{"compound": "orthorhombic CaSn2Pb2S5", "space_group": "Imm2", "method": "DFT-PBEsol", "remark": "doubtful: the gap is so narrow that the bands may be inverted", "average electron effective mass [m0]": 0.20}
{"compound": "orthorhombic CuSe", "space_group": "Pmmn", "system": "at the lattice parameters of CuTe", "method": "HSE06+D3(BJ)", "remark": "doubtful", "average Fermi velocity [10⁵ m/s]": 5.691}
{"compound": "tetragonal LaAu5Zn", "space_group": "I-4m2", "method": "PET-OMat-S (machine-learned potential)", "remark": "without LO-TO splitting", "top zone-centre optical mode [cm-1]": 171}
{"compound": "Ag2GeS2Te", "space_group": "Cmc21", "method": "DFT-r2SCAN", "minimum optical phonon frequency ω_min at the Γ point (imaginary modes negative) [cm-1]": 24.77}
{"compound": "monoclinic Zr3Mo3C4", "space_group": "C2", "method": "AM05", "near-Fermi-level density of states (DOS, window half-width ≈ 0.2 eV) [states/eV per atom]": 0.531}
{"compound": "Mg2ZnO3", "space_group": "I4/mmm", "system": "-0.8% uniaxial strain along [001]", "method": "WC", "calculated band gap [eV]": 2.46}
{"compound": "Pd5InSb", "space_group": "P4/mmm", "method": "DFT-r2SCAN", "near-Fermi-level density of states (DOS, window half-width ≈ 0.2 eV) [states/eV per atom]": 0.191}
{"compound": "hexagonal CsAcSe2", "space_group": "P63/mmc", "system": "(11-20) in-plane biaxial strain of +0.8%", "method": "MACE-MPA-0 (machine-learned potential)", "E_strained − E_unstrained [meV/atom]": 0.813, "average in-plane stress (tensile positive) [GPa]": 0.412}
{"compound": "monoclinic Sr5CaAg4Hg2", "space_group": "C2/m", "system": "at the lattice parameters of Sr5CaAg4Zn2", "method": "DFT-HSE06", "calculated band gap [eV]": 0.00}
{"compound": "Ba2LuVO6", "space_group": "Fm-3m", "method": "DFT-r2SCAN", "volume [Å^3/atom]": 13.8}
{"compound": "rhombohedral Li3CaRu2Ga6", "space_group": "R3m", "method": "DFT-HSE06", "volume [Å^3/atom]": 16.9}
{"compound": "RhSn2", "space_group": "I4/mcm", "system": "+1% biaxial strain in the (001) plane", "method": "TM", "volume [Å^3/atom]": 19.6, "measured": "unstrained RhSn2 (I4/mcm): volume 19.25 Å³/atom (diffraction)"}
{"compound": "rhombohedral K3Cu3P2", "space_group": "R-3m", "system": "P = 1 GPa", "method": "DFT-HSE06", "calculated direct band gap [eV]": 2.079}
{"compound": "tetragonal SbGaO2S", "space_group": "P4mm", "method": "DFT (LDA)", "volume [Å^3/atom]": 15.0}
{"compound": "rhombohedral Ba2BiNbO6", "space_group": "R-3", "system": "(0001) in-plane biaxial strain of -2%", "method": "r2SCAN+D3(BJ)-ATM", "minimum optical phonon frequency ω_min at the Γ point (imaginary modes negative) [cm-1]": -63.96, "⟨ε∞⟩": 5.448, "direction-averaged n(0)": 2.334, "Δn (ne − no)": -0.004}
{"compound": "tetragonal MgSc3Ru2", "space_group": "P4/mmm", "method": "AM05", "formation energy from the elements [eV per atom]": -0.40}
{"compound": "cubic ScAgCd2", "space_group": "Fm-3m", "method": "DFT-r2SCAN", "a-axis length [Å]": 6.801, "theoretical density [g/cm^3]": 7.974, "mean nearest-neighbour (NN) spacing [Å]": 2.945, "shortest Cd–neighbor distance in the first coordination shell [Å]": 2.945, "maximum first-shell bond length around cadmium [Å]": 2.945}
{"compound": "orthorhombic Ba2Cu3S5", "space_group": "Cmmm", "method": "LDA+SOC", "near-Fermi-level density of states (DOS, window half-width ≈ 0.2 eV) [states/eV per atom]": 0.356}
{"compound": "tetragonal YTi5Al4", "space_group": "P4/mmm", "method": "BEEF-vdW", "formation energy from the elements [eV per atom]": -0.23}
{"compound": "orthorhombic Cd4SSe2Te", "space_group": "Amm2", "method": "Stillinger-Weber (force field)", "remark": "without LO-TO splitting", "top zone-centre optical mode [cm-1]": 339}
{"compound": "Ga3PSb2", "space_group": "I-4m2", "method": "DFT-PBEsol", "remark": "without LO-TO splitting", "top zone-centre optical mode [cm-1]": 315}
{"compound": "tetragonal ZrAl2Si", "space_group": "I-4m2", "method": "OFR2", "near-Fermi-level density of states (DOS, window half-width ≈ 0.2 eV) [states/eV per atom]": 0.224, "average Fermi velocity [10⁵ m/s]": 4.036}
{"compound": "PtCuAl2", "space_group": "P-6m2", "method": "DFT (LDA)", "calculated band gap [eV]": 0.00}
{"compound": "orthorhombic SrCaPt2Al", "space_group": "Imm2", "method": "DFT-r2SCAN", "theoretical density [g/cm^3]": 8.008, "mean nearest-neighbour (NN) spacing [Å]": 2.765, "a-axis length [Å]": 4.157, "lattice parameter b [Å]": 5.769, "c lattice constant [Å]": 9.421, "mean bond length between the Al site and its 4 nearest neighbours [Å]": 2.528}
{"compound": "ZrGa2Al", "space_group": "P4/mmm", "method": "MS-B86bl", "remark": "doubtful", "average Fermi velocity [10⁵ m/s]": 6.942}
{"compound": "tetragonal Ga4BP5", "space_group": "I-4", "method": "DFT-PBEsol", "calculated direct band gap [eV]": 1.871}
{"compound": "tetragonal GaAl2N3", "space_group": "I-4m2", "system": "P = 3 GPa", "method": "RS-DDH", "calculated band gap [eV]": 4.91, "measured": "GaAl2N3 (alloy, P63mc): band gap 4.87 eV (film, optical transmittance and reflectance)"}
{"compound": "Ba2CaSnTe4", "space_group": "P2/m", "system": "on the lattice of Sr2CaSnTe4", "method": "DFT-PBEsol", "mean nearest-neighbour (NN) spacing [Å]": 3.177, "mean bond length between the Ba site and its 6 nearest neighbours [Å]": 3.348}
{"compound": "trigonal PtAl3", "space_group": "P-3m1", "method": "optB88-vdW", "near-Fermi-level density of states (DOS, window half-width ≈ 0.2 eV) [states/eV per atom]": 0.345, "average Fermi velocity [10⁵ m/s]": 7.010}
{"compound": "orthorhombic CuVO3", "space_group": "Cmcm", "method": "PET-OMat-S (machine-learned potential)", "volume [Å^3/atom]": 14.3}
{"compound": "tetragonal TbRu2B2", "space_group": "I4/mmm", "system": "at the lattice parameters of TbFe2B2", "method": "DFT-PBEsol", "mean nearest-neighbour (NN) spacing [Å]": 2.189, "mean bond length between the Ru site and its 4 nearest neighbours [Å]": 2.226}
{"compound": "cadmoselite (CdSe)", "system": "P = 2 GPa", "method": "DFT-r2SCAN", "dilatation ΔV/V [%]": -3.476}